When LiCdPtSn (F-43m, no. 216) (cell parameters taken from LiMgPtSn) is calculated with DFT (PBEsol), the wavenumber of the lowest-lying optical phonon at the Brillouin zone centre (negative if imaginary) is 128.0 cm-1.
When SiSe<sub>2</sub> (silicon diselenide) (Ibam, no. 72) ((100) biaxial strain, ε = -1.5%) is calculated with PBE+D3(BJ), the wavenumber of the lowest-lying optical phonon at the Brillouin zone centre (negative if imaginary) is 56.59 cm-1, the orientationally averaged electronic relative permittivity ε<sub>r</sub>,∞ is 5.790 and the static refractive index n(0) averaged over directions is 2.406.
When cooperite (platinum(II) sulfide) (+1.5% biaxial strain in (100), no Poisson relaxation) is calculated with DFT (PBEsol), the wavenumber of the lowest-lying optical phonon at the Brillouin zone centre (negative if imaginary) is 104.4 cm-1.
We ran DFT-LDA on WNb (Cmmm) and found that its wavenumber of the lowest-lying optical phonon at the Brillouin zone centre (negative if imaginary) is 170.8 cm-1.
When BiTeCl (P63mc) is calculated with DFT-LDA, the wavenumber of the lowest-lying optical phonon at the Brillouin zone centre (negative if imaginary) is 24.72 cm-1.
We ran revPBE on wurtzite CuCl (P63mc) (+1% biaxial strain in the (0001) plane) and found that its wavenumber of the lowest-lying optical phonon at the Brillouin zone centre (negative if imaginary) is 41.20 cm-1.
We ran DFT (PBE) on α-cristobalite SiO2 (P41212) and found that its wavenumber of the lowest-lying optical phonon at the Brillouin zone centre (negative if imaginary) is 34.68 cm-1 and its orientationally averaged electronic relative permittivity ε<sub>r</sub>,∞ is 2.236. Experiment gives it an electronic permittivity of 2.211 (in the basal plane).
When ordered Mg<sub>0.5</sub>Zn<sub>0.5</sub>O (R-3m, no. 166) ((0001) biaxial strain, ε = -3%) is calculated with DFT (PBEsol), the wavenumber of the lowest-lying optical phonon at the Brillouin zone centre (negative if imaginary) is 174.4 cm-1 and the orientationally averaged electronic relative permittivity ε<sub>r</sub>,∞ is 3.944.
We ran DFT (PBE) on TlO<sub>4</sub>I (F-43m, no. 216) and found that its wavenumber of the lowest-lying optical phonon at the Brillouin zone centre (negative if imaginary) is -106.4 cm-1.
We ran r2SCAN meta-GGA on YSc<sub>2</sub>N<sub>3</sub> (P-3m1, no. 164) (-1% uniaxial deformation along [0001]) and found that its wavenumber of the lowest-lying optical phonon at the Brillouin zone centre (negative if imaginary) is 152.3 cm-1.
We ran r2SCAN meta-GGA on LaB<sub>6</sub> (lanthanum hexaboride) (Pm-3m, no. 221) and found that its wavenumber of the lowest-lying optical phonon at the Brillouin zone centre (negative if imaginary) is 190.9 cm-1.
We ran PET-OMAD-S (machine-learned potential) on ordered Hg<sub>0.5</sub>Mg<sub>0.5</sub>S (Cm, no. 8) and found that its wavenumber of the lowest-lying optical phonon at the Brillouin zone centre (negative if imaginary) is 22.14 cm-1.
We ran DFT (PBE) on Li3Pt (Fm-3m) and found that its wavenumber of the lowest-lying optical phonon at the Brillouin zone centre (negative if imaginary) is 193.5 cm-1.
We ran rigid-ion Morse (force field) on cuprite cuprous oxide ((111) biaxial strain, ε = +2.4%) and found that its wavenumber of the lowest-lying optical phonon at the Brillouin zone centre (negative if imaginary) is 23.40 cm-1.
We ran DFT (PBE) on AuBiO2 (P4mm) and found that its wavenumber of the lowest-lying optical phonon at the Brillouin zone centre (negative if imaginary) is -92.74 cm-1.
When TiCrC<sub>2</sub> (P4/mmm, no. 123) is calculated with r²SCAN+rVV10 (remark: doubtful), the wavenumber of the lowest-lying optical phonon at the Brillouin zone centre (negative if imaginary) is 221.1 cm-1.
We ran MACE-MPA-0+D3(BJ) (machine-learned potential) on AlSi<sub>2</sub>NbO<sub>8</sub> (I-4m2, no. 119) and found that its wavenumber of the lowest-lying optical phonon at the Brillouin zone centre (negative if imaginary) is 53.69 cm-1.
We ran MACE-MPA-0 (machine-learned potential) on HfW<sub>2</sub>TiSi<sub>8</sub> (Amm2, no. 38) (remark: doubtful: it relaxed to a cell whose proportions differ from the given one's by over 8%) and found that its wavenumber of the lowest-lying optical phonon at the Brillouin zone centre (negative if imaginary) is 65.81 cm-1.
We ran PET-OMAD-S (machine-learned potential) on PdCd<sub>3</sub> (Pm-3m, no. 221) (-3% uniaxial deformation along [001]) and found that its wavenumber of the lowest-lying optical phonon at the Brillouin zone centre (negative if imaginary) is 91.69 cm-1.
When PtCu<sub>4</sub>Al<sub>2</sub> (R3m, no. 160) is calculated with PET-OMAD-S (machine-learned potential), the wavenumber of the lowest-lying optical phonon at the Brillouin zone centre (negative if imaginary) is 50.72 cm-1.
We ran DFT (PBEsol) on TiSiO4 (P-3m1) and found that its wavenumber of the lowest-lying optical phonon at the Brillouin zone centre (negative if imaginary) is -160.9 cm-1.
We ran RPBE on AgAu<sub>2</sub>Ga (F-43m, no. 216) and found that its wavenumber of the lowest-lying optical phonon at the Brillouin zone centre (negative if imaginary) is 89.23 cm-1.
We ran SevenNet-0 (machine-learned potential) on Mg<sub>2</sub>SnGeO<sub>6</sub> (R3, no. 146) (at 8 GPa) and found that its wavenumber of the lowest-lying optical phonon at the Brillouin zone centre (negative if imaginary) is 167.3 cm-1.
We ran DFT (PBEsol) on a freestanding sheet of MoSSe (-2% in-plane biaxial strain) and found that its wavenumber of the lowest-lying optical phonon at the Brillouin zone centre (negative if imaginary) is 136.6 cm-1.